DFT results

AgRhMg$_{4}$ [P4/mmm, #123], at 1.5 GPa; r2SCAN; lattice constant a 3.247 Å; lattice constant c 10.00 Å; density 4.849 g/cm³; mean distance to the nearest neighbour 2.747 Å; shortest distance from Rh to its first shell of neighbours 2.681 Å; longest distance from Rh to its first shell of neighbours 2.681 Å
Zn$_{2}$PdNb [P4/mmm, #123]; PET-OMat-S (machine-learned potential); shear modulus (Hill average) 43.92 GPa; Young's modulus (Hill average) 119.2 GPa; elastic constant C11 197.7 GPa; elastic constant C12 97.80 GPa; elastic constant C13 131.2 GPa; elastic constant C33 141.8 GPa
AgV$_{3}$ [Pm$\bar{3}$n, #223]; r2SCAN; magnetic moment 0.51 μB/atom
WMo$_{2}$B$_{6}$ [R$\bar{3}$m, #166]; AM05; formation energy -0.31 eV/atom
stannic chloride [I$\bar{4}$2m, #121]; rVV10 (remark: without LO-TO splitting); highest zone-center phonon 360 cm-1
AlBAs$_{2}$ [P$\bar{4}$m2, #115], (001) plane strained biaxially by +0.5%; AM05; volume 18.1 Å³/atom
ordered Mg$_{0.4}$Cd$_{0.6}$S [I$\bar{4}$m2, #119]; HSE06; calculated band gap 2.91 eV
GaCd$_{2}$AgS$_{4}$ [I$\bar{4}$2m, #121]; LDA; volume 22.4 Å³/atom [measured: GaCd2AgS4 (Pmn21): volume = 23.30 Å³/atom (293 K, diffraction)]
InScSb$_{2}$Te$_{6}$ [R3m, #160]; optB88-vdW (remark: doubtful: it includes the strain energy of another functional's geometry); formation energy -0.42 eV/atom
Ag2Au2Sn [Cm]; r2SCAN-L (remark: doubtful: it includes the strain energy of another functional's geometry); energy of mixing from Ag4Sn and Au4Sn in the I4/m structure -41.87 meV/atom
Pd [Fm-3m]; optB86b-vdW; volume 14.9 Å³/atom [measured: volume = 14.71 Å³/atom (diffraction)]
Cu$_{2}$Si [Fm$\bar{3}$m, #225]; r2SCAN; volume 13.7 Å³/atom
SnRhIrHf [I$\bar{4}$m2, #119]; PBEsol; formation energy -0.73 eV/atom
PtCo$_{3}$N [Pm$\bar{3}$m, #221], (001) plane strained biaxially by +2%; PBEsol; density of states within about 0.2 eV of the Fermi level 1.049 states/eV per atom; spin polarisation near the Fermi level -67.32 %; largest spin moment on one atom 1.542 μB; energy relative to the unstrained cell 12.46 meV/atom; mean in-plane stress, positive in tension 9.017 GPa
W$_{3}$Te$_{5}$S [Cm, #8]; r2SCAN+rVV10; formation energy -0.21 eV/atom
Pd3In [Pm-3m], +1% uniaxial strain along [001]; LDA; density of states within about 0.2 eV of the Fermi level 0.808 states/eV per atom; mean Fermi velocity 3.600 10⁵ m/s; energy relative to the unstrained cell 0.310 meV/atom; uniaxial stress, positive in tension 0.688 GPa
Ca$_{4}$OS$_{3}$ [Pmn2$_{1}$, #31]; r2SCAN; volume 25.2 Å³/atom
L12 SnNi$_{3}$, (001) plane strained biaxially by -1.5%; r2SCAN; density of states within about 0.2 eV of the Fermi level 0.639 states/eV per atom; mean Fermi velocity 1.573 10⁵ m/s; energy relative to the unstrained cell 4.831 meV/atom; mean in-plane stress, positive in tension -4.363 GPa
BaSrPBr [R3m]; optB88-vdW; calculated band gap 1.43 eV
Sc$_{2}$CSe [P6$_{3}$/mmc, #194]; HSE06; formation energy -1.39 eV/atom
Ca3GeO [Imma]; r2SCAN; formation energy -1.74 eV/atom
ordered Ga$_{0.2}$Al$_{0.8}$N [I$\bar{4}$, #82], at 5 GPa; rMS-RPBEl; volume 10.6 Å³/atom
Ge3Se2S [P-1]; LDA (remark: doubtful: it includes the strain energy of another functional's geometry); formation energy -0.26 eV/atom
Ga$_{3}$Cu$_{2}$La [P6/mmm, #191]; LDA; lowest optical phonon at the zone centre (negative if imaginary) 77.91 cm⁻¹
ordered In$_{1.75}$Al$_{0.25}$NP [P3m1, #156]; LDA (remark: doubtful: it includes the strain energy of another functional's geometry); formation energy -0.09 eV/atom
MgZrN2 [R-3m], -1% biaxial strain in the (0001) plane; r2SCAN; volume 11.3 Å³/atom
TaNbCu3Ti3 [P4mm]; PBEsol; volume 14.9 Å³/atom
B3N2As [I-4m2], +0.75% uniaxial strain along [110]; GFN1-xTB (tight binding); energy relative to the unstrained cell 0.597 meV/atom; uniaxial stress, positive in tension 3.096 GPa
Pd$_{2}$Zr$_{2}$Ca [I4/mmm, #139]; PBEsol (remark: without LO-TO splitting); highest zone-center phonon 214 cm-1
RbCsSe [P4/nmm, #129]; MS-B86bl; electron effective mass 0.32 m_e
Mg$_{4}$Ca$_{2}$Eu$_{5}$Ba [I4/mmm, #139]; MACE-MPA-0 (machine-learned potential); bulk modulus 17 GPa
potassium hexafluorophosphate [Fm$\bar{3}$m, #225]; PBEsol; static dielectric constant 3.1